First-principles data

cattierite (CoS2) by optB86b-vdW => bulk modulus 118 GPa [experiment: bulk modulus 94 GPa (X-ray diffraction in a diamond anvil cell)]
K2CuGa3Se6 (C2/c) by optB86b-vdW => energy of formation -0.81 eV per atom
Ba2CoWO6 (Fm-3m) by r²SCAN+rVV10 => spin moment of Co 2.60 μB [experiment: ordered moment 2 μB (cubic double perovskite, rock-salt ordered, powder, for Co, 2 K, neutron diffraction)]
EuCdGeS4 (Ama2) by r²SCAN+rVV10 => spin moment of Eu 6.82 μB
K2Mo3O10 (C2/c) by r²SCAN+D3 => electronic permittivity 3.23
rutile-type CoF2 by BEEF-vdW => spin moment of Co 2.57 μB [experiment: ordered moment 2.57 μB (for Co, at a low temperature)]
Cs2CdGe3S8 (P2_12_12_1) by revTPSS => energy of formation -0.75 eV per atom
zinc-blende CdTe (F-43m) by RPBE => energy of formation -0.51 eV per atom [experiment: formation enthalpy -22.1 kcal/mol (zincblende)]
MnBr2 (P-3m1) by PBE0 => spin moment of Mn 4.57 μB [experiment: ordered moment 5 μB (CdI2 type, for Mn)]
BaDy2CuO5 (Pnma) by hybrid DFT (HSE06) => lattice constant a 12.139 Å, lattice constant b 5.648 Å, lattice constant c 7.153 Å [experiment: a = 12.248, b = 5.66, c = 7.173 Å (diffraction, on the paper's own axes)]
Na2SrGeS4 (R3c), with r2SCAN cell and atomic positions by LAK => calculated band gap 3.45 eV [experiment: band gap 3.8 eV (powder, optical absorption edge)]
KAg2SbS4 (I-42m), cell and ions relaxed in r2SCAN+rVV10 by hybrid DFT (HSE06) => calculated band gap 1.29 eV
Si2ON2 (Cmc21) by SCAN => isotropic shear modulus 103 GPa, isotropic Young's modulus 247 GPa, isotropic Poisson's ratio 0.201, elastic constant C11 325 GPa, elastic constant C12 78.5 GPa, elastic constant C13 52.2 GPa [experiment: shear modulus 100 GPa (ceramic, 99.6% dense), Young's modulus 222 GPa (ceramic, hot pressed with 5 wt% MgO, 99% dense), Poisson's ratio 0.2 (ceramic, hot pressed with 5 wt% MgO, 99% dense)]
rhombohedral Bi (R-3m) by MS2 => lattice constant a 4.530 Å, lattice constant c 11.490 Å [experiment: a = 4.55, c = 11.862 Å (α, rhombohedral, hexagonal axes)]
C15 GdFe2 by PBE0 => net moment 1.06 μB per atom [experiment: saturation moment per atom 1.12 μB (C15)]
Ru2Si3 (Pbcn) by r²SCAN+D4 => energy of formation -0.65 eV per atom
rock-salt AgBr (Fm-3m) by PBE0 => static permittivity 15.4 [experiment: static permittivity 13.1 (rock-salt, at 1 MHz)]
Tl3AsSe3 (R3m) by DFT (PBE) => volume 31.4 Å³ per atom [experiment: volume 28.50 Å³/atom (diffraction)]
vulcanite CuTe (Pmmn) by vdW-DF-cx => volume 21.9 Å³ per atom [experiment: volume 22.45 Å³/atom (diffraction)]
Mo (Im-3m) by LAK => longitudinal speed of sound 6.45 km/s, transverse speed of sound 3.48 km/s, Debye temperature 454 K [experiment: longitudinal speed of sound 6250 m/s, or 6.25 km/s (bcc), transverse speed of sound 3497 m/s (bcc, polycrystal), Debye temperature 450 K (compiled low-temperature limit)]
alpha-GeTe by vdW-DF2 => volume 33.8 Å³ per atom [experiment: GeTe (Fm-3m): volume 27.16 Å³/atom (diffraction)]
Na3VB6O13 (P2_12_12_1) by r²SCAN0 => lattice constant a 7.625 Å, lattice constant b 10.129 Å, lattice constant c 12.417 Å [experiment: a = 7.736, b = 10.188, c = 12.57 Å (273 K, diffraction, on the paper's own axes)]
HfGeO4 (I41/a) by rev-vdW-DF2 => isotropic shear modulus 97.5 GPa, isotropic Young's modulus 256 GPa, isotropic Poisson's ratio 0.312, elastic constant C11 418 GPa, elastic constant C12 172 GPa, elastic constant C13 137 GPa
KY(TeO3)2 (Pnma) by B3LYP => volume 19.1 Å³ per atom [experiment: volume 17.39 Å³/atom (298 K, diffraction)]